SrHg2Ga2 (P4/nmm), -1% biaxial strain in the (110) plane
functional: GGA-PBEsol
remark: doubtful
electronic density of states near the Fermi level (within about 0.2 eV): 0.340 states/eV per atom

Nb3W7 (C2/m)
functional: PET-MAD-S 1.6 (machine-learned potential)
G_VRH: 93.03 GPa
isotropic Young's modulus in the Voigt–Reuss–Hill (VRH) scheme: 240.6 GPa
Poisson's ratio (Voigt–Reuss–Hill average): 0.293
longitudinal wave velocity of the polycrystalline aggregate: 4.500 km/s
speed of sound (shear waves, polycrystal): 2.433 km/s
Debye temperature ΘD from the average sound velocity: 317.3 K

Fe2NiPd3Pt2 (Amm2)
functional: PET-OMat-S (machine-learned potential)
volume per atom: 14 Å^3/atom

AlGeTaO6 (P42nm)
functional: HSE06
computed direct band gap: 3.706 eV

Al2CCr5N2 (R-3m), ferromagnetic order
functional: HSE06
magnetic moment: 0.9 μ_B/atom

Ag3FrK2Sb2 (R-3m)
functional: GGA-PBEsol
bulk modulus: 21 GPa

GaHgSbTe (R3m)
functional: SevenNet-l3i5 (machine-learned potential)
second-order elastic constant C44: 11.31 GPa
Poisson's ratio (Voigt–Reuss–Hill average): 0.315
longitudinal wave velocity of the polycrystalline aggregate: 2.748 km/s
speed of sound (shear waves, polycrystal): 1.428 km/s
Debye temperature ΘD from the average sound velocity: 148.1 K

H4MnO2Cl2 (C2/m), +3% uniaxial strain along [001]
functional: GGA-PBEsol
remark: not the ground state
magnetic moment: 0.6 μ_B/atom

C13H16Ru (P2_12_12_1), at a pressure of 8 GPa
functional: HSE06+D3
remark: doubtful
reciprocal of the direction-averaged inverse hole effective mass: 4.365 m_0

ordered Li3As0.5Sb0.5 (P-6m2)
functional: r²SCAN
reciprocal of the direction-averaged inverse hole effective mass: 0.432 m_0
G_VRH: 27.29 GPa
isotropic Young's modulus in the Voigt–Reuss–Hill (VRH) scheme: 63.96 GPa
second-order elastic constant C11: 81.09 GPa
second-order elastic constant C12: 18.64 GPa

Bi2GeO5 (Cmc21), -2.4% uniaxial strain along [010]
functional: r²SCAN
length of lattice vector a: 15.91 Å
lattice constant b: 5.389 Å
c lattice constant: 5.407 Å
mass per unit volume: 8.176 g/cm³
mean nearest-neighbour (NN) spacing: 1.962 Å
minimum first-shell distance around O: 1.734 Å
experiment: Bi2GeO5 (Cmc21): a = 15.667, b = 5.493, c = 5.376 Å (diffraction, on the paper's own axes)

F6HgNi (R-3)
functional: GGA-PBEsol
remark: without LO-TO splitting
highest Γ-point phonon frequency: 605 1/cm